Calculated properties

Q: What does PBEsol give for In7NSb6 in R3m?
A: The atomic volume is 31.8 Å³ per atom.

Task: estimate the r²SCAN result for MoSi3C4 in P3m1, trigonal.
Answer: atomic volume 11.0 Å³ per atom

Q: What does r²SCAN give for InAlAsSb in Pmm2, orthorhombic (-1.2% strain applied along the [010] axis)?
A: The theoretical Eg (direct) is 0.663 eV.

Q: What does r²SCAN give for δ-AuSn in P6_3/mmc, hexagonal?
A: The atomic volume is 23.0 Å³ per atom.
Measurements on AuSn (P63/mmc) find a volume of 22.35 Å³/atom (diffraction).

Q: What does HSE06 give for BaAg2SiSe4 in I222, orthorhombic?
A: The E_form is -0.93 eV atom⁻¹.

Q: What does PBEsol give for cubic double perovskite Sr2AlTaO6 (pressure: 10 GPa)?
A: The polycrystalline shear modulus in the Voigt-Reuss-Hill approximation is 133.5 GPa, the Hill-averaged Young's modulus is 334.9 GPa, the elastic constant C11 is 406.8 GPa, the elastic constant C12 is 137.3 GPa and the elastic constant C44 is 132.7 GPa.

Q: What does GFN1-xTB (tight binding) give for Ga4PAs2Sb in R3m, rhombohedral (remark: without LO-TO splitting)?
A: The highest optical phonon frequency at Γ is 325 1/cm.

Task: estimate the r2SCAN+rVV10 result for Sn2SSeTe2 in P3m1, trigonal.
Answer: atomic volume 28.4 Å³ per atom

Task: estimate the r²SCAN result for TiCuZnAl in F-43m, cubic (remark: doubtful: two programs disagree under PBEsol).
Answer: bulk resistivity at room temperature 22.4 μΩ-cm

Q: What does HSE06 give for Mg2Hg2SeTe3 in P3m1, trigonal?
A: The average electron effective mass is 0.09 m_0.

Q: What does r²SCAN give for LiIn2PS2 in I-4m2, tetragonal?
A: The harmonic average of the effective mass of holes over crystal directions is 0.430 m_0.

Task: estimate the PET-OMAD-S (machine-learned potential) result for NbMo3 in P4/mmm, tetragonal (remark: without LO-TO splitting).
Answer: highest optical phonon frequency at Γ 242 1/cm

Task: estimate the PBEsol result for In5P3Sb2 in I-4m2 (remark: without LO-TO splitting).
Answer: highest optical phonon frequency at Γ 299 1/cm

Task: estimate the rVV10 result for NbZrSnSe6 in R3, rhombohedral.
Answer: K0 32 GPa

Q: What does HSE06 give for Y3CuZn2 in P-3m1, trigonal?
A: The lowest zone-centre optic mode frequency (negative when imaginary) is 66.38 1/cm.

Task: estimate the HSE06 result for ZnWO4 in P2/c (+2% uniaxial strain along [010]).
Answer: atomic volume 11.2 Å³ per atom
In experiments on unstrained ZnWO4 (P2/c), the volume is 11.07 Å³/atom (293 K, diffraction).

Task: estimate the MACE-MPA-0 (machine-learned potential) result for Ba2ScBiO6 in Fm-3m, cubic (remark: without LO-TO splitting).
Answer: highest optical phonon frequency at Γ 688 1/cm

Q: What does BEEF-vdW give for TiSe in P-6m2, hexagonal?
A: The atomic volume is 17.4 Å³ per atom.
When TiSe (P63/mmc) is measured, the volume is 17.06 Å³/atom (diffraction).

Q: What does PBEsol give for Be5Zr in P6/mmm, hexagonal?
A: The atomic volume is 10.2 Å³ per atom.

Task: estimate the PBEsol result for TlIn4Cl2Br3 in C2/m, monoclinic.
Answer: atomic volume 33.0 Å³ per atom

Task: estimate the PET-OMat-S (machine-learned potential) result for Y3GaAlN5 in R3m, rhombohedral (remark: without LO-TO splitting).
Answer: highest optical phonon frequency at Γ 728 1/cm

Q: What does PET-MAD-S 1.6 (machine-learned potential) give for YSc2InN in P4/mmm, tetragonal?
A: The elastic constant C44 is 64.46 GPa, the Poisson's ratio (Hill) is 0.193, the longitudinal sound velocity vl (polycrystalline) is 5.760 km s⁻¹, the isotropic aggregate VS is 3.552 km s⁻¹ and the Debye temperature from elastic constants is 434.2 K.

Task: estimate the r2SCAN0 result for M'-GdTaO4 (-1% (001) biaxial strain).
Answer: largest on-site spin moment 6.960 μB, E_strain 2.312 meV per atom and average in-plane normal stress (+ tensile, − compressive) -3.022 GPa

Task: estimate the PBEsol result for KRb2VO4 in I-42m (at 2.5 GPa).
Answer: lowest zone-centre optic mode frequency (negative when imaginary) 27.64 1/cm, mean clamped-ion dielectric constant 2.901, long-wavelength refractive index n∞ averaged over polarisation directions 1.703 and ne − no -0.020